- rhombohedral sodium rhodium fluoride (NaRhF₆) in R3̄, -1.6% (0001) biaxial strain: PBEsol cell volume per atom 15.0 Å³/atom
- orthorhombic Al₃Ni₂ intermetallic in Cmmm: SevenNet-l3i5 (machine-learned potential) cell volume per atom 13.5 Å³/atom
- Rh2O3(II)-type In₂O₃, +3% (001) biaxial strain: MACE-MPA-0 (machine-learned potential) cell volume per atom 13.3 Å³/atom; vs experiment: unstrained In2O3 (R-3c): volume = 12.61 Å³/atom (diffraction)
- C14 Be₂V in P6₃/mmc: LDA cell volume per atom 9.2 Å³/atom
- hexagonal calcium palladium oxide (CaPdO₃) in P6₃22: PBEsol cell volume per atom 13.3 Å³/atom
- trigonal MgCd₂S₂Te in P3m1, at 1.5 GPa: HSE06 cell volume per atom 26.9 Å³/atom
- monoclinic lanthanum gallium selenide (LaGaSe₂) in P2₁: PBE0 cell volume per atom 25.1 Å³/atom
- titanite-type CaGe₂O₅ in C2/c, uniaxial strain ε = -3% along [010]: r2SCAN+D3(BJ) cell volume per atom 11.1 Å³/atom; vs experiment: unstrained CaGe2O5 (P1): volume = 11.28 Å³/atom (diffraction)